Compound, Space group, System, Theory, Remark, Result, lab value
HfSnSi2O8, I-4m2, -, MACE-MPA-0+D3(BJ) (machine-learned potential), -, Hill shear modulus 95.26 GPa; Hill Young's modulus EH 249.0 GPa; frequency of the highest optical mode at Γ in the computed cell 984.6 cm^-1; mixing energy relative to HfSiO4 and SnSiO4 in the I41/amd structure 11.14 meV atom⁻¹; Hill-averaged Poisson ratio 0.307; aggregate compressional wave velocity VP 7.457 km/s, -
tetragonal MgGeP2 (magnesium germanium diphosphide), I-42d, -, DFT (PBEsol), -, calculated maximum bandgap in the neighbourhood of the Fermi energy 1.385 eV; calculated energy gap between occupied and unoccupied states 1.385 eV, "MgGeP2 (sphalerite, F-43m): band gap = 2.0 eV"
rhombohedral YTaC2 (yttrium tantalum carbide), R-3m, "Zr atom occupying a Ta lattice site, on 1 of 7 sublattice sites", PET-OMAD-S (machine-learned potential), -, ΔE_sub 0.20 eV, -
cubic vanadium monocarbide, -, "neutral interstitial H atom, in the vanadium-rich limit, using a cell of 32 atoms", rev-vdW-DF2, doubtful: it includes the strain energy of another functional's geometry, E_form 1.78 eV, -
orthorhombic Pd-Au-Sn compound PdAuSn8, C222, -, DFT (PBE), doubtful: it includes the strain energy of another functional's geometry, enthalpy of formation -0.09 eV atom⁻¹, -
hexagonal TiMoN2 (titanium molybdenum nitride), P63/mmc, "neutral Mo vacancy defect, 32-atom host supercell", DFT (PBEsol), -, N(E) within ~0.4 eV of EF 0.586 states/eV per atom, -
In3GaAlAs5, Cm, "neutral As vacancy (next to 1 Al and 3 In), 30-atom cell", DFT (r2SCAN), doubtful, net μ_spin per cell 0.111 μB; largest local spin magnetic moment μ_spin 0.017 μB, -
orthorhombic FeS (ferrous sulfide), Pnma, "(001) surface, t_film = 11.1 Å", optB86b-vdW, doubtful, work function φ 5.36 eV, -
rhombohedral BeSiP2(11-20) slab, R3m, t_film = 9.0 Å, r2SCAN+D3(BJ), doubtful: it includes the strain energy of another functional's geometry, surface formation energy 1.23 J/m2, -
rhombohedral SnPbSTe(11-20) slab, R3m, t_film = 6.6 Å, DFT (PBE), -, conduction band minimum below the vacuum level 3.98 eV, -
rhombohedral AgBiS2 (silver bismuth disulfide), R-3m, -, DFT (PBE), -, mean atomic volume 22.6 Å³ per atom, AgBiS2 (P-3m1): volume = 22.79 Å³/atom (diffraction)
triclinic Sc6YGaN8 (scandium yttrium gallium nitride), P-1, -, DFT (r2SCAN), -, mh* (harmonic average over directions) 0.380 m_0; mixing energy relative to Sc3YN4 and Sc3GaN4 in the C2/m structure 21.27 meV atom⁻¹, -